Computed values

Calculations on BaIn₂Te₄ (Ama2, No. 40) with r2SCAN+rVV10 yield a mean atomic volume of 38.3 A^3/atom.
Measurements on TaOI2 (C2/m) find a volume of 26.61 Å³/atom (293 K, diffraction). Calculations on TaOI₂ (C2/m, No. 12) with r2SCAN+D4 yield a mean atomic volume of 27.4 A^3/atom.
Calculations on AgBiSBr₂ (Cmcm, No. 63) with r2SCAN+D4 yield a mean atomic volume of 26.0 A^3/atom.
Calculations on Pb₃SnSiS₇ (P6₃, No. 173) with DFT (r2SCAN) yield a mean atomic volume of 24.9 A^3/atom.
With DFT (r2SCAN), we obtain for TiIrGa (P6̄2m, No. 189) a mean atomic volume of 15.0 A^3/atom.
With r2SCAN+rVV10, we obtain for Cs₂PdSe₂ (Cmc2₁, No. 36) a mean atomic volume of 32.8 A^3/atom.
With DFT (r2SCAN), we obtain for KGaCr2O8 (C2/m) a mean atomic volume of 14.8 A^3/atom.
In experiments on TaNi2 (I4/mmm), the volume is 13.23 Å³/atom (diffraction). With DFT (PBE), we obtain for C11b TaNi₂ a mean atomic volume of 13.3 A^3/atom.
Calculations on ScRhP (P-62m) with DFT (r2SCAN) yield a mean atomic volume of 15.1 A^3/atom.
With r2SCAN+D4, we obtain for Li₄SeBr₂ (R3m, No. 160) a mean atomic volume of 21.0 A^3/atom.
When KHoS2 (R-3m) is measured, the volume is 25.39 Å³/atom (303 K, diffraction). Calculations on KHoS₂ (P6₃/mmc, No. 194) with r2SCAN+rVV10 yield a mean atomic volume of 25.1 A^3/atom.
With r2SCAN+rVV10, we obtain for PaPdBi (F4̄3m, No. 216) a mean atomic volume of 25.1 A^3/atom.
Calculations on Cs₂BaSiO₄ (P2₁/m, No. 11) with DFT (r2SCAN) yield a mean atomic volume of 20.3 A^3/atom.
Calculations on yttrium oxysulfate (C2/c, No. 15) with r2SCAN+D4 yield a mean atomic volume of 11.7 A^3/atom.
With r2SCAN+rVV10, we obtain for Hg₃Sb₂Se₆ (I4̄3m, No. 217) a mean atomic volume of 31.8 A^3/atom.
Calculations on LiFeAl₂ (Fm3̄m, No. 225) with DFT (r2SCAN) yield a mean atomic volume of 13.3 A^3/atom.
As measured, SnSe (Fm-3m) has a volume of 27.27 Å³/atom (diffraction). With HSE06+D3, we obtain for tin selenide (R3̄m, No. 166) a mean atomic volume of 26.8 A^3/atom.
Calculations on ScMo2 (Fd-3m) with DFT (r2SCAN) yield a mean atomic volume of 18.1 A^3/atom.
Calculations on Zn₂BeWN₄ (Pc, No. 7) with DFT (r2SCAN) yield a mean atomic volume of 11.0 A^3/atom.
In experiments on Rb2LiGaF6 (R-3m), the volume is 14.17 Å³/atom (diffraction). Calculations on Rb₂LiGaF₆ (Fm3̄m, No. 225) with DFT (r2SCAN) yield a mean atomic volume of 13.6 A^3/atom.
With DFT (r2SCAN), we obtain for KNi2Sb2 (I4/mmm) a mean atomic volume of 23.6 A^3/atom.
With r2SCAN+rVV10, we obtain for AgScSe₂ (R3m, No. 160) a mean atomic volume of 23.4 A^3/atom.
Calculations on Zr₂PTe₂ (P3̄m1, No. 164) with optB86b-vdW yield a mean atomic volume of 25.2 A^3/atom.
With r2SCAN+rVV10, we obtain for SbS₂ (C2/m, No. 12) a mean atomic volume of 23.7 A^3/atom.